{"compound": "Au₆Ag₂Zn₃", "space_group": "C2/m", "method": "r²SCAN+D4+SOC", "mean atomic volume [Å³ per atom]": 16.2}
{"compound": "GdCo₂B₂ (101)", "space_group": "I4/mmm", "system": "9.9 Å thick film", "method": "PBEsol+U", "density of states within about 0.2 eV of the Fermi energy [states/eV per atom]": 0.491, "spin polarisation of the electronic states near the Fermi level [%]": 14.95, "largest local spin magnetic moment μ_spin [Bohr magnetons]": 6.940}
{"compound": "YSi₂", "space_group": "Fddd", "observed": "YSi2 (phase not stated): band gap 0 eV (metallic, no gap)", "method": "SG4", "calculated band gap Eg [eV]": 0.00}
{"compound": "VTaCSe₂", "space_group": "P3m1", "system": "free-standing 2D crystal, 1-layer", "method": "r²SCAN+rVV10", "remark": "doubtful", "electron work function [eV]": 4.93}
{"compound": "LaNbO₄", "space_group": "I4₁/a", "observed": "LaNbO4 (C2/c): optical gap 4.35 eV (from a fit that allows for excitons, at an unstated temperature, by diffuse reflectance, on a powder)", "method": "HSE12s", "calculated minimum direct energy gap [eV]": 6.215}
{"compound": "Sr₄Al₃In", "space_group": "Pm", "method": "WC", "mean atomic volume [Å³ per atom]": 35.8}
{"compound": "tetragonal SrTiO3", "space_group": "I4/mcm", "system": "Lu substituting for Sr, 1 in 8", "method": "GGA-PBEsol", "lattice constant a [Å]": 5.450, "cell parameter along the c axis [Å]": 7.828, "average distance from the dopant site to its 12 nearest neighbors [Å]": 2.653, "relative change in volume per atom [%]": -1.125}
{"compound": "Y2Pd2Cu3", "space_group": "C2/m", "method": "GGA-PBEsol", "density of states within about 0.2 eV of the Fermi energy [states/eV per atom]": 0.487}
{"compound": "TiTa₅ (001)", "space_group": "P2₁/m", "system": "16.0 Å thick film", "method": "PBEsol+DMFT", "calculated band gap Eg [eV]": 0.00}
{"compound": "PdF₄", "space_group": "Cmce", "system": "free-standing 2D crystal, 1-layer", "method": "r²SCAN+D3(BJ)", "electron work function [eV]": 9.58}
{"compound": "BaMn₂PAs (100)", "space_group": "I4mm", "system": "7.6 Å thick film", "method": "r²SCAN", "net magnetic moment μ [Bohr magnetons per atom]": 1.08}
{"compound": "NaO₂Cl (010)", "space_group": "C2/c", "system": "12.9 Å thick film", "method": "HISS", "calculated minimum direct energy gap [eV]": 5.264}
{"compound": "Ge₆SiC", "space_group": "P1", "system": "neutral C vacancy, 32-atom supercell, referenced to the pure elements", "method": "r²SCAN", "remark": "doubtful: it includes the strain energy of another functional's geometry", "formation energy [eV]": -0.99}
{"compound": "Ba₂SnGe (010)", "space_group": "Amm2", "system": "5.2 Å thick film", "method": "r²SCAN", "density of states within about 0.2 eV of the Fermi energy [states/eV per atom]": 0.327}
{"compound": "Nb4InTe4Se4", "space_group": "F-43m", "system": "neutral Nb vacancy, 52-atom cell", "method": "WC", "remark": "doubtful: the cells may differ in a second way, such as a distortion that only some of them made, so their differences needn't come from the stated change", "density of states within about 0.4 eV of the Fermi energy [states/eV per atom]": 0.530}
{"compound": "KBS₂", "space_group": "R3̄c", "method": "HSE06", "calculated minimum direct energy gap [eV]": 3.852}
{"compound": "NaTaOCl₄", "space_group": "C2/m", "method": "MACE-MPA-0+D3(BJ) (machine-learned potential)", "ΔEf [eV atom⁻¹]": -1.96}
{"compound": "RuRh₄", "space_group": "I4/m", "method": "GGA-PBEsol", "ΔEf [eV atom⁻¹]": 0.01}
{"compound": "WAl", "space_group": "P4/nmm", "method": "PET-OMAD-S (machine-learned potential)", "mean atomic volume [Å³ per atom]": 15.2}
{"compound": "Sc₂CrH₆ (111)", "space_group": "Fm3̄m", "system": "7.5 Å thick film", "method": "r²SCAN+rVV10", "VBM depth below vacuum [eV]": 3.19}
{"compound": "LiNbO3-type MgTiO₃", "system": "Cr at the Ti position, 1 out of 8", "method": "PBEsol+DMFT", "maximum dynamically screened moment of a d shell in the paramagnetic state [Bohr magnetons]": 1.960, "largest instantaneous d-shell magnetic moment [Bohr magnetons]": 2.298}
{"compound": "Au₂Sn₃ (101̄1)", "space_group": "R3̄c", "system": "11.7 Å thick film", "method": "LDA", "electron work function [eV]": 4.68}
{"compound": "BaCF", "space_group": "C2/m", "method": "HSE06", "electron band mass [m0]": 0.86}
{"compound": "Ta6Ru5Rh", "space_group": "C2/m", "system": "(100) surface, 12.5 Å film", "method": "r²SCAN", "mean NN distance [Å]": 2.630, "film thickness measured between the outermost atomic centers [Å]": 10.62, "minimum interatomic distance [Å]": 2.568}
{"compound": "Ti₅Ru₄Al", "space_group": "P4/mmm", "system": "neutral Al vacancy, cell size N_atoms = 40", "method": "r²SCAN", "density of states within about 0.4 eV of the Fermi energy [states/eV per atom]": 0.415}
{"compound": "W₃MoCr₂ (101)", "space_group": "P4/mmm", "system": "11.6 Å thick film", "method": "LDA", "density of states within about 0.2 eV of the Fermi energy [states/eV per atom]": 0.951}
{"compound": "Cd₂Zn₂S₃Te", "space_group": "Pm", "system": "Al at the Zn position (next to 3 S and 1 Te), 1 out of 8", "method": "GGA-PBEsol", "substitution energy E_sub [eV]": 0.54}
{"compound": "La₂PdCuGe₂", "space_group": "P6̄m2", "method": "r²SCAN", "density of states within about 0.4 eV of the Fermi energy [states/eV per atom]": 0.578}
{"compound": "Ta3ReS6Se2", "space_group": "Cm", "system": "Sb substituting for Se, 1 in 4", "method": "r²SCAN+D3(BJ)", "density of states within about 0.4 eV of the Fermi energy [states/eV per atom]": 0.294}
{"compound": "Ga2GeBi", "space_group": "I-42d", "system": "(110) surface, 8.5 Å film", "method": "r²SCAN+SOC", "remark": "doubtful: it includes the strain energy of another functional's geometry", "surface energy γ [J m⁻²]": 0.52}
{"compound": "Mo₂GaC MAX phase", "system": "Sn at the Ga position, 1 out of 8", "method": "r²SCAN", "lattice constant a [Å]": 3.077, "cell parameter along the c axis [Å]": 13.12, "average distance from the dopant site to its 12 nearest neighbors [Å]": 2.954, "relative change in volume per atom [%]": 1.539}
{"compound": "Nb₆SnS₈", "space_group": "P3̄", "system": "I at the S position (6-fold site), 1 out of 16", "method": "LDA", "density of states within about 0.4 eV of the Fermi energy [states/eV per atom]": 0.354}